Crystal & Space group & Case & Theory & Remark & Result & measured \\
\hline
UPd2Al3 & P6/mmm & neutral Pd-on-U antisite, 36-atom cell, from the pure elements & SevenNet-0 (machine-learned potential) & not the ground state & formation enthalpy -0.1 eV & - \\
(010)-oriented La3Co2Ni4 surface & C2/m, no. 12 & 4.0 Å film & r²SCAN+rVV10 & - & density of states N(E) averaged over approximately E_F ± 0.2 eV 0.675 states/eV per atom; near-E_F spin polarization -14.43 %; largest local magnetic moment (spin contribution) 1.826 μB & - \\
Mn3Fe4Co2Ni & Pmmm & (110) surface, 8.0 Å film & DFT-HSE06 & doubtful & electron work function 5.0 eV & - \\
(100)-oriented Zr8Au surface & I4/mmm, no. 139 & 4.8 Å film & BEEF-vdW & - & density of states N(E) averaged over approximately E_F ± 0.2 eV 1.823 states/eV per atom & - \\
Tl2CuNiF6 & P4/mmm, no. 123 & Zn_Tl center, 1 in 6 & DFT-HSE06 & not the ground state; doubtful: the cell isn't fully relaxed & density of states N(E) averaged over approximately E_F ± 0.4 eV 0.063 states/eV per atom; near-E_F spin polarization -100 %; total magnetic moment per cell 8 μB; largest local magnetic moment (spin contribution) 1.807 μB & - \\
TiNbRu6 & P4/mmm, no. 123 & - & r²SCAN+SOC & - & density of states N(E) averaged over approximately E_F ± 0.4 eV 1.130 states/eV per atom & - \\
Y3Zn2Al3 & Cmcm, no. 63 & Y_i^0 center, 48-atom cell & DFT-HSE06 & - & density of states N(E) averaged over approximately E_F ± 0.4 eV 0.516 states/eV per atom & - \\
Ba2YInSe5 & P2_1, no. 4 & As_Se center (next to 1 Y), 1 in 20 & HISS & doubtful & theoretical widest band gap in the vicinity of the Fermi level 1.299 eV & undoped Ba2YInSe5 (Cmc21): band gap 2.31 eV (powder, diffuse reflectance) \\
Zr2Ti3RuN6 & C2/m & (010) surface, 4.6 Å film & DFT-PBEsol & - & density of states N(E) averaged over approximately E_F ± 0.2 eV 0.815 states/eV per atom & - \\
Mo2RuCu & P4mm, no. 99 & - & SOGGA & - & density of states N(E) averaged over approximately E_F ± 0.2 eV 1.034 states/eV per atom; average v_F 2.508 10⁵ m/s & - \\
K2CuP & Cmcm, no. 63 & Ag_Cu center, 1 in 8 & DFT-r2SCAN & - & substitutional energy 0.0 eV & - \\
MgTe & R-3m & Cd substituting for Mg, 1 in 14 & r²SCAN+D3(BJ) & - & substitutional energy 1.1 eV & - \\
RbAgS3 & C2/c, no. 15 & - & rMS-RPBEl & - & direction-averaged hole mass m_h (harmonic mean) 2.717 mₑ & - \\
(11-20)-oriented Co2PdNi5 surface & R3m, no. 160 & 3.8 Å film & DFT-PBEsol & - & ⟨d_NN⟩ 2.330 angstrom; distance between the top and bottom atomic planes of the slab 2.825 angstrom; shortest interatomic contact 2.218 angstrom & - \\
Mg3In2Ga & - & (010) surface slab, about 14 Å thick ({110} on the underlying tetragonal axes) & TM & doubtful & density of states N(E) averaged over approximately E_F ± 0.2 eV 0.410 states/eV per atom & - \\
Ti4Fe5Ga & P4/mmm & (110) surface, 6.2 Å film & r²SCAN+rVV10 & doubtful & magnetic moment 0.5 μ_B/atom & - \\